PBEsol gives Cd2Hg2Zn4Se5S3 [Pm] a density of 5.939 g/cm³, a mean distance to the nearest neighbour of 2.440 Å, a lattice constant a of 7.040 Å, a lattice constant b of 4.066 Å, a lattice constant c of 13.67 Å and a β of the conventional cell of 99.91 °. r²SCAN predicts that Rh3Co3Ru2 [P2/m] has a density of 10.99 g/cm³, a mean distance to the nearest neighbour of 2.601 Å, a lattice constant a of 4.546 Å, a lattice constant b of 2.658 Å, a lattice constant c of 8.770 Å and a β of the conventional cell of 101.4 °. HSE06 gives Zr3TiO8 [Cm] a density of 4.436 g/cm³, a mean distance to the nearest neighbour of 1.946 Å, a lattice constant a of 12.98 Å, a lattice constant b of 3.927 Å, a lattice constant c of 6.896 Å and a β of the conventional cell of 106.9 °. r²SCAN gives Cu4La2As2P [#20] a density of 6.898 g/cm³, a mean distance to the nearest neighbour of 2.525 Å, a lattice constant a of 5.828 Å, a lattice constant b of 20.20 Å, a lattice constant c of 5.828 Å and a mean distance from P to its 4 nearest neighbours of 2.514 Å. r²SCAN predicts that Ir9Nb2Hf [#164] has a density of 19.35 g/cm³, a mean distance to the nearest neighbour of 2.747 Å, a lattice constant a of 5.534 Å, a lattice constant c of 6.776 Å, a mean distance from Nb to its 12 nearest neighbours of 2.760 Å and a mean distance from Hf to its 12 nearest neighbours of 2.781 Å. r²SCAN gives NiY3Te [#11] a density of 5.750 g/cm³, a mean distance to the nearest neighbour of 2.875 Å, a lattice constant a of 8.056 Å, a lattice constant b of 3.963 Å, a lattice constant c of 8.498 Å and a β of the conventional cell of 105.4 °. r²SCAN predicts that PtZrGe [#62] has a density of 11.60 g/cm³, a mean distance to the nearest neighbour of 2.617 Å, a lattice constant a of 6.694 Å, a lattice constant b of 3.988 Å, a lattice constant c of 7.698 Å and a mean distance from Pt to its 4 nearest neighbours of 2.567 Å. When it is measured, a = 6.658, b = 3.975, c = 7.665 Å (powder XRD, on the paper's own axes). PBEsol gives AgLiK2Rb2As2 [#2] a density of 3.471 g/cm³, a mean distance to the nearest neighbour of 2.974 Å, a lattice constant a of 5.963 Å, a lattice constant b of 6.348 Å, a lattice constant c of 6.686 Å and a mean distance from Li to its 2 nearest neighbours of 2.503 Å. r²SCAN predicts that VTaIn6O8 [#25] has a density of 5.655 g/cm³, a mean distance to the nearest neighbour of 2.008 Å, a lattice constant a of 5.937 Å, a lattice constant b of 7.810 Å, a lattice constant c of 6.642 Å and a mean distance from V to its 4 nearest neighbours of 1.734 Å. r²SCAN+D3(BJ) gives TaZr2Te6 [#12] a density of 6.901 g/cm³, a mean distance to the nearest neighbour of 2.846 Å, a lattice constant a of 17.85 Å, a lattice constant b of 3.862 Å, a lattice constant c of 8.320 Å and a β of the conventional cell of 108.7 °. PBEsol predicts that Li12Bi3Sb [Imm2] has a density of 4.276 g/cm³, a mean distance to the nearest neighbour of 2.720 Å, a lattice constant a of 4.717 Å, a lattice constant b of 16.77 Å, a lattice constant c of 8.169 Å and a mean distance from Bi to its 11 nearest neighbours of 2.925 Å. PBEsol gives Pt4Ag4Mn [#8] a density of 15.11 g/cm³, a mean distance to the nearest neighbour of 2.734 Å, a lattice constant a of 11.84 Å, a lattice constant b of 3.965 Å, a lattice constant c of 8.352 Å and a β of the conventional cell of 134.8 °. r²SCAN+D3(BJ) gives WNb2Se4S2 [#8] a density of 6.604 g/cm³, a mean distance to the nearest neighbour of 2.483 Å, a lattice constant a of 15.99 Å, a lattice constant b of 3.400 Å, a lattice constant c of 7.386 Å and a β of the conventional cell of 110.1 °. r²SCAN predicts that Fe3CoNi12 [Amm2] has a density of 8.956 g/cm³, a mean distance to the nearest neighbour of 2.459 Å, a lattice constant a of 4.961 Å, a lattice constant b of 4.962 Å, a lattice constant c of 14.02 Å and a mean distance from Co to its 12 nearest neighbours of 2.472 Å. HSE06 gives ZrAg3NaSeS3 [#160] a density of 4.279 g/cm³, a mean distance to the nearest neighbour of 2.545 Å, a lattice constant a of 8.788 Å, a lattice constant c of 10.67 Å, a mean distance from Se to its 5 nearest neighbours of 2.723 Å and a mean distance from S to its 5 nearest neighbours of 2.619 Å. r²SCAN predicts that ordered In0.25Al0.25Ga0.5P0.75Sb0.25 [#6] has a density of 4.334 g/cm³, a mean distance to the nearest neighbour of 2.426 Å, a lattice constant a of 7.029 Å, a lattice constant b of 4.061 Å, a lattice constant c of 13.52 Å and a β of the conventional cell of 100.0 °. r²SCAN predicts that Hf2Zr4Si3 [Amm2] has a density of 7.634 g/cm³, a mean distance to the nearest neighbour of 2.765 Å, a lattice constant a of 3.768 Å, a lattice constant b of 12.69 Å, a lattice constant c of 7.332 Å and a mean distance from Hf to its 11 nearest neighbours of 3.014 Å. r²SCAN gives Sc2YLaO8 [#8] a density of 4.971 g/cm³, a mean distance to the nearest neighbour of 1.936 Å, a lattice constant a of 13.15 Å, a lattice constant b of 3.696 Å, a lattice constant c of 6.666 Å and a β of the conventional cell of 113.2 °. r²SCAN gives Pd2PtAgO6 [Cmmm] a density of 8.798 g/cm³, a mean distance to the nearest neighbour of 2.020 Å, a lattice constant a of 7.278 Å, a lattice constant b of 10.24 Å, a lattice constant c of 3.099 Å and a mean distance from Pt to its 4 nearest neighbours of 1.965 Å. r²SCAN gives V2Sc2As3PO16 [#8] a density of 4.077 g/cm³, a mean distance to the nearest neighbour of 1.708 Å, a lattice constant a of 15.23 Å, a lattice constant b of 5.460 Å, a lattice constant c of 8.079 Å and a β of the conventional cell of 121.5 °. r²SCAN gives Zr2Bi4Ag3LiO8Se4 [#21] a density of 8.257 g/cm³, a mean distance to the nearest neighbour of 2.430 Å, a lattice constant a of 5.409 Å, a lattice constant b of 24.65 Å, a lattice constant c of 5.409 Å and a mean distance from Li to its 8 nearest neighbours of 2.685 Å. r²SCAN gives Mg3CaGe8O20 [#6] a density of 5.110 g/cm³, a mean distance to the nearest neighbour of 1.880 Å, a lattice constant a of 7.326 Å, a lattice constant b of 5.649 Å, a lattice constant c of 7.962 Å and a β of the conventional cell of 90.12 °. HSE06 predicts that SrMg5Te5Se [Cm] has a density of 4.772 g/cm³, a mean distance to the nearest neighbour of 2.878 Å, a lattice constant a of 7.324 Å, a lattice constant b of 12.74 Å, a lattice constant c of 7.309 Å and a β of the conventional cell of 109.0 °. r²SCAN predicts that Sc2NiPtPd2ZnCd [I212121] has a density of 9.575 g/cm³, a mean distance to the nearest neighbour of 2.736 Å, a lattice constant a of 5.895 Å, a lattice constant b of 5.895 Å, a lattice constant c of 14.66 Å and a mean distance from Pt to its 12 nearest neighbours of 2.844 Å.